Computed values

Q: What does r2SCAN give for Tb₃Ni₇B₂ (P6₃/mmc, no. 194)?
A: The permittivity at 633 nm (ε1) is -4.3 and the permittivity at 633 nm (ε2) is 22.

Task: estimate the HSE06 result for K2Cu2PdBr6 (C2/m).
Answer: theoretical least direct gap 1.81 eV and theoretical band gap with spin-orbit coupling 1.66 eV

Q: What does r2SCAN give for SrAu₃Si₂ (C2/m, no. 12)?
A: The field gradient Vzz (Sr) is -1.86 ×10²¹ V/m², the field gradient's asymmetry (Sr) is 0.97, the quadrupole coupling size (Sr) is 13.7 MHz and the highest NQR line (Sr) is 2.10 MHz.

Task: estimate the r2SCAN result for Sr2AuSn (P4/mmm).
Answer: shear modulus 23.1 GPa, Young's modulus 58.0 GPa, Poisson ratio 0.26, density 6.76 g/cm³, hydrostatic bulk modulus 39.6 GPa and universal anisotropy index 0.07

Q: What does r2SCAN give for hafnium dodecaboride (Fm-3m, no. 225)?
A: The energy of formation is -0.20 eV/atom.

Task: estimate the r2SCAN+rVV10 result for C₁₆H₁₂Cl₂F₂N₂ (P2₁/c, no. 14).
Answer: quadrupole coupling size (Cl) 71.2 MHz, highest NQR line (Cl) 35.7 MHz, field gradient Vzz (F) 27.6 ×10²¹ V/m² and field gradient's asymmetry (F) 0.18

Q: What does r2SCAN give for SrLa₇ (Fm-3m, no. 225)?
A: The states at the Fermi level is 1.33 per eV per atom.

Experiment gives Fe3GeTe2 (P63/mmc) a saturation moment per atom of 0.7391 μB (2 K, vibrating-sample magnetometry).
Task: estimate the r2SCAN+rVV10 result for FGT (P6₃/mmc, no. 194).
Answer: magnetisation 0.69 T and spin polarisation at Fermi level 36 %

Task: estimate the r2SCAN+rVV10 result for the 119Sn Mössbauer resonance in Cs₃SnGe₂Cl₉ (P-3m1, no. 164).
Answer: isomer shift against CaSnO3 or SnO2 (Sn) 4.14 mm/s, quadrupole splitting (Sn) 0.01 mm/s, field gradient Vzz (Sn) -0.165 ×10²¹ V/m² and field gradient's asymmetry (Sn) 0.00

Task: estimate the r2SCAN+rVV10 result for KLiPbCl₆ (P312, no. 149).
Answer: electrons per atom (filled shells, K 3p) 6.0, band centre from the valence band top (filled shells, K 3p) -10.83 eV, electrons per atom (filled shells, Pb 6s) 1.3, band centre from the valence band top (filled shells, Pb 6s) -7.40 eV, electrons per atom (filled shells, Pb 6p) 1.6 and electrons per atom (filled shells, Cl 3p) 5.5

Task: estimate the r2SCAN result for PaNiBN (P4/nmm, no. 129).
Answer: unscreened plasma energy of free electrons 2.65 eV, least unscreened plasma energy over polarisations 0.75 eV, lowest plasmon 18.25 eV, sunlight absorbed by an opaque piece 48 %, daylight through a 10 nm film 29 % and width of hyperbolic range 0.10 eV

Task: estimate the r2SCAN+rVV10 result for Ni₂MnTe₃ (P2₁/m, no. 11).
Answer: resistivity times mean free path along worst axis 50.4 ×10⁻¹⁶ Ω m² and spin polarisation of current 16 %